## AgPt7 in R-3m, at 2.5 GPa
DFT-r2SCAN results
unit cell dimension a: 2.769 Å
c: 55.50 Å
crystallographic density D_x: 19.91 g/cc
mean nearest-neighbour (NN) spacing: 2.769 Å
shortest Pt–neighbor distance in the first coordination shell: 2.769 Å
distance from Pt to its farthest first-shell neighbor: 2.857 Å

## Sc2TaCo in Imm2, No. 44
DFT-r2SCAN results
unit cell dimension a: 3.215 Å
unit cell dimension b: 4.738 Å
c: 9.540 Å
crystallographic density D_x: 7.536 g/cc
mean nearest-neighbour (NN) spacing: 2.604 Å
shortest Co–neighbor distance in the first coordination shell: 2.434 Å

## karrooite (MgTi2O5) in Cmcm, No. 63, ε_biax = +0.8% in the (010) plane
DFT-r2SCAN results
unit cell dimension a: 3.768 Å
unit cell dimension b: 9.663 Å
c: 10.08 Å
crystallographic density D_x: 3.619 g/cc
mean nearest-neighbour (NN) spacing: 1.894 Å
shortest O–neighbor distance in the first coordination shell: 1.808 Å
expt.: MgTi2O5 (Cmcm): a = 3.739, b = 9.719, c = 10.016 Å (powder XRD, on the paper's own axes); unstrained MgTi2O5 (Cmcm): density 3.66 g/cm³ (theoretical full density)

## Hf4TiSSe9 in P3m1, No. 156
rVV10 results
unit cell dimension a: 3.746 Å
c: 30.64 Å
crystallographic density D_x: 6.709 g/cc
mean nearest-neighbour (NN) spacing: 2.665 Å

## ZrRuSi in Pnma, +2.4% uniaxial strain along [001]
DFT-r2SCAN results
unit cell dimension a: 6.462 Å
unit cell dimension b: 4.044 Å
c: 7.435 Å
crystallographic density D_x: 7.533 g/cc
mean nearest-neighbour (NN) spacing: 2.562 Å
shortest Ru–neighbor distance in the first coordination shell: 2.434 Å

## NiAu2 in C2/m, No. 12
DFT-PBEsol results
unit cell dimension a: 9.361 Å
unit cell dimension b: 2.828 Å
c: 7.297 Å
crystallographic density D_x: 16.94 g/cc
mean nearest-neighbour (NN) spacing: 2.560 Å
∠(a, c) of the conventional cell: 113.2 deg

## MnFeNi6 in P4/mmm, No. 123
DFT-PBEsol results
unit cell dimension a: 3.496 Å
c: 14.03 Å
crystallographic density D_x: 8.965 g/cc
mean nearest-neighbour (NN) spacing: 2.461 Å
shortest Ni–neighbor distance in the first coordination shell: 2.449 Å
distance from Ni to its farthest first-shell neighbor: 2.503 Å

## GeF4 in C2/c, No. 15
HSE06+D3 results
remark: doubtful: two programs disagree under rVV10
unit cell dimension a: 9.186 Å
unit cell dimension b: 4.477 Å
c: 8.560 Å

## C4H3F2N in Pbca, No. 61, at a pressure of 1 GPa
r²SCAN+D3(BJ) results
unit cell dimension a: 5.388 Å
unit cell dimension b: 10.81 Å
crystallographic density D_x: 1.827 g/cc
mean nearest-neighbour (NN) spacing: 1.168 Å
expt.: C4H3F2N (Pbca): a = 5.551, b = 11.017, c = 13.597 Å (120 K, diffraction, on the paper's own axes)

## ordered TiI2.5Br0.5 in Amm2, No. 38, ε_biax = +1% in the (001) plane
HSE06+D3 results
unit cell dimension a: 6.405 Å
unit cell dimension b: 12.90 Å
c: 7.146 Å
crystallographic density D_x: 4.555 g/cc
mean nearest-neighbour (NN) spacing: 2.686 Å
shortest Br–neighbor distance in the first coordination shell: 2.516 Å

## SrV10O15 in Cmce, No. 64
DFT-PBEsol results
unit cell dimension a: 11.38 Å
unit cell dimension b: 9.530 Å
c: 9.334 Å
crystallographic density D_x: 5.491 g/cc
mean nearest-neighbour (NN) spacing: 1.956 Å
shortest O–neighbor distance in the first coordination shell: 1.868 Å
expt.: a = 11.574, b = 9.915, c = 9.324 Å (diffraction, on the paper's own axes)

## C16H10ZnN4O2 in P-1, No. 2, at a pressure of 4 GPa
HSE06+D3 results
unit cell dimension a: 3.491 Å
unit cell dimension b: 8.222 Å
c: 10.18 Å
crystallographic density D_x: 2.096 g/cc
mean nearest-neighbour (NN) spacing: 1.194 Å
shortest O–neighbor distance in the first coordination shell: 1.289 Å